According to PBEsol, M'-LuTaO4 [P2/c] (-2.4% biaxial strain in the (100) plane) has a static dielectric constant of 17.8. As measured, unstrained LuTaO4 (M'-type fergusonite, P2/a, P2/c) has a static permittivity of 16.2 (ceramic, 300 K, infrared reflectivity fit).
At the PBEsol level, Cs₂PdH₄ [P4₂/mnm, No. 136] shows a static dielectric constant of 6.3.
At the PBEsol level, Mg₂SnO₄ [P3̄m1, No. 164] shows a static dielectric constant of 13.6. In the lab, Mg2SnO4 (alloy, Fd-3m) shows a static permittivity of 7.6 (microwave cavity).
At the PBEsol level, Mg2Cd3S5 [R-3m] (+2% biaxial strain in the (10-10) plane, other dimensions held) (remark: doubtful) shows a static dielectric constant of 29.8.
At the r2SCAN level, SiGe₃O₈ [P2, No. 3] shows a static dielectric constant of 12.6.
According to PBEsol, In2PbI6 [R3] (remark: doubtful) has a static dielectric constant of 14.5.
At the r2SCAN+D3(BJ)-ATM level, BiGaO₃ [Cm, No. 8] (at 3 GPa) shows a static dielectric constant of 54.8.
According to LDA+U, YAuO₂ [P6₃/mmc, No. 194] has a static dielectric constant of 11.8.
According to PBEsol, CaB₂Se₄ [Cccm, No. 66] has a static dielectric constant of 10.1.
At the PBEsol level, Na₂Be₂AsP [C2/m, No. 12] (remark: doubtful) shows a static dielectric constant of 11.9.
According to r2SCAN, Li₃InAl₂Te₆ [I4̄, No. 82] has a static dielectric constant of 8.2.
At the PBEsol level, Zn₄SeS₃Cl₄ [P1, No. 1] shows a static dielectric constant of 7.4.
According to r2SCAN+D4, K₂HOCl [P2₁/m, No. 11] has a static dielectric constant of 5.7.
According to r2SCAN, CaZrPbO₅ [P1̄, No. 2] has a static dielectric constant of 30.9.
According to r2SCAN, RbK₂LaBr₆ [R3, No. 146] has a static dielectric constant of 5.2.
At the PBEsol level, InAl₂GaO₆ [Cm, No. 8] shows a static dielectric constant of 10.5.